Within DFT-r2SCAN, TaO2 (space group Pa-3) (on the lattice of RuO2) is found to have a density of states N(E) averaged over approximately E_F ± 0.4 eV of 0.558 states/eV per atom.

HfSnSi2O8 (space group C2, monoclinic) was studied in DFT-PBE (remark: doubtful), where its hole effective mass m_h* harmonically averaged over directions equals 3.323 mₑ.

TiZr6GeO16 (space group C2, monoclinic) was studied in MACE-MPA-0 (machine-learned potential), where its heat of formation equals -3.26 eV/atom.

Within DFT (LDA), Nd2O3 (space group P-3m1, trigonal) is found to have a magnetic moment of 1.20 μB/atom.

ordered Hf0.5Zr0.5O2 (space group I41/a, tetragonal) (under uniaxial strain of +0.5% in the [001] direction) was studied in DFT-r2SCAN, where its calculated E_g^dir equals 4.927 eV.

beta-GeBr4 was studied in rev-vdW-DF2 (remark: doubtful), where its hole effective mass m_h* harmonically averaged over directions equals 3.310 mₑ.

Within DFT (LDA), Al7Cu3Ni2Ru2 (space group P4mm, tetragonal) is found to have a density of states N(E) averaged over approximately E_F ± 0.4 eV of 0.302 states/eV per atom.

Mn2K3RbF12 (space group P-4m2, tetragonal) was studied in DFT-r2SCAN, where its magnetic moment equals 0.33 μB/atom.

Within DFT-HSE06, Hf2SrBaO6 (space group P4/mmm, tetragonal) (under 3 GPa pressure) is found to have a calculated band gap of 5.17 eV.

Ti3N2O3 (space group Cm) was studied in DFT-r2SCAN, where its average volume per atom equals 11.4 Å3/atom.

Pb3Si5C4Ge4 (space group Pm) was studied in DFT-PBE (remark: doubtful: it includes the strain energy of another functional's geometry), where its heat of formation equals 0.48 eV/atom.

Within PET-OMat-S (machine-learned potential), ordered Ta0.2Nb0.8P (space group P-6m2, hexagonal) is found to have a heat of formation of -0.98 eV/atom.

Within DFT-r2SCAN, CoW7 (space group C2/m, monoclinic) (at the lattice parameters of W7Mo) is found to have a calculated band gap of 0.00 eV.

SnSiGe (space group Cm, monoclinic) (+1.6% (100) biaxial strain) was studied in SevenNet-l3i5 (machine-learned potential), where its energy difference ΔE with respect to the unstrained lattice equals 3.944 meV/atom and its mean biaxial stress (tension positive) equals 1.492 GPa.

Within DFT-PBEsol, Li2Cl3 (space group R-3c) is found to have a heat of formation of -1.44 eV/atom.

Within PET-OMat-S (machine-learned potential), InSc2YN4 (space group I-4m2, tetragonal) is found to have a minimum optical phonon frequency ω_min at the Γ point (imaginary modes negative) of 116.9 cm^-1.

NbNaO3 (space group Pm-3m, cubic) was studied in DFT-r2SCAN, where its average volume per atom equals 12.3 Å3/atom. In experiments on it, the volume is 12.24 Å³/atom (diffraction).

Within DFT-PBE, Mg2TiGeO6 (space group R3) is found to have a heat of formation of -2.51 eV/atom.

Within PW91, Ga2Mo (space group P63/mmc, hexagonal) is found to have a heat of formation of 0.30 eV/atom.

Within PET-MAD-S 1.6 (machine-learned potential), CuTi (space group P4/nmm, tetragonal) (-3% (001) biaxial strain) is found to have an average volume per atom of 13.8 Å3/atom. In the lab, unstrained CuTi (P4/nmm) shows a volume of 14.22 Å³/atom (diffraction).

ordered Mg0.125Hg0.875O (space group P3m1, trigonal) was studied in SevenNet-0 (machine-learned potential), where its shear modulus (VRH average) equals 11.86 GPa, its Young's modulus (Voigt–Reuss–Hill average) equals 33.95 GPa, its single-crystal elastic constant C11 equals 91.98 GPa, its single-crystal elastic constant C12 equals 68.31 GPa, its single-crystal elastic constant C13 equals 77.14 GPa and its single-crystal elastic constant C33 equals 137.1 GPa.

Within DFT-r2SCAN, SnCuAg2 (space group P21/m, monoclinic) (-1.5% (010) biaxial strain) is found to have an average volume per atom of 17.1 Å3/atom.

SnTi2BaO6 (space group P4/mmm, tetragonal) (at the lattice parameters of SrTi2SnO6) was studied in SCAN (remark: doubtful), where its m_e* equals 0.65 mₑ.

Within DFT-PBEsol, PtAuRuAl (space group Pmmm) (at 9 GPa) is found to have a density of states N(E) averaged over approximately E_F ± 0.2 eV of 0.832 states/eV per atom and an avg. Fermi velocity v_F of 3.896 10⁵ m/s.

Within GFN1-xTB (tight binding), GeSi8C (space group Imm2, orthorhombic) is found to have a calculated E_g^dir of 0.181 eV.

TaZrSi2 (space group P21/m, monoclinic) was studied in PET-MAD-S 1.6 (machine-learned potential), where its K_0 equals 166 GPa.

Within DFT-PBEsol, ordered Hf0.25Ti0.75O2 (space group C2/m, monoclinic) (under uniaxial strain of +1.5% in the [010] direction) is found to have a hole effective mass m_h* harmonically averaged over directions of 2.210 mₑ, an energy difference ΔE with respect to the unstrained lattice of 2.728 meV/atom and a uniaxial stress σ (positive in tension) of 5.492 GPa.

Within DFT-r2SCAN, Al5Co (space group R-3c, rhombohedral) is found to have a density of states N(E) averaged over approximately E_F ± 0.4 eV of 0.526 states/eV per atom.

Within DFT-PBEsol, TlZr2C (space group P63/mmc, hexagonal) (-3% (11-20) biaxial strain) is found to have a calculated band gap of 0.00 eV.

ordered GaP0.5As0.5 (space group P213, cubic) was studied in DFT-r2SCAN (remark: doubtful: so small a gap may close between the k-points), where its calculated band gap equals 0.07 eV. Experiment gives GaP0.5As0.5 (alloy, F-43m) a band gap of 2.05 eV.

Within DFT-PBEsol, WPN3 (space group Amm2, orthorhombic) (+1% (010) biaxial strain) is found to have an average volume per atom of 13.5 Å3/atom.

SnCdCl4 (space group C2/m, monoclinic) was studied in rev-vdW-DF2, where its hole effective mass m_h* harmonically averaged over directions equals 1.669 mₑ.